ZnAlSbSe (R3m); HSE06 hybrid DFT; formation energy -0.55 eV per atom
Ti7CoCu8 (Pmm2), -3% uniaxial strain along [001]; DFT (PBEsol); mean density of states in a window of roughly ±0.4 eV centred on E$_F$ 0.692 states/eV per atom; strain energy 4.304 meV atom⁻¹; uniaxial tensile stress (negative in compression) -3.286 GPa
ordered Mg$_{0.25}$Zn$_{0.75}$Se (Cm), Cm atomic arrangement with 46% mixed pairs; BLYP+U+D4; V/N 23.9 Å³/atom
fcc Rh; TM; V/N 13.7 Å³/atom; vs experimental value: volume = 13.75 Å³/atom (diffraction)
TaPtCu$_2$ (Pmmn); EAM (force field) (remark: without LO-TO splitting); highest phonon wavenumber at q = 0 (without LO–TO splitting) 236 1/cm
ZnAl$_2$SnN$_4$ (Pm); DFT (PBEsol) (remark: doubtful); ε(0) 10.7
RbUF$_6$ (R$\bar{3}$); HSE06 hybrid DFT; C$_{44}$ 3.73 GPa; highest spin moment of any atom 0.855 Bohr magnetons; Poisson's ratio (Voigt–Reuss–Hill average) 0.242; aggregate compressional wave velocity V$_P$ 1.869 km s⁻¹; polycrystalline shear wave velocity 1.091 km s⁻¹; Debye temperature from elastic constants 134.7 K
Cr2TeO6 (P42/mnm), spins alternating (100) planes; DFT (PBEsol); net magnetization 0.00 Bohr magnetons per atom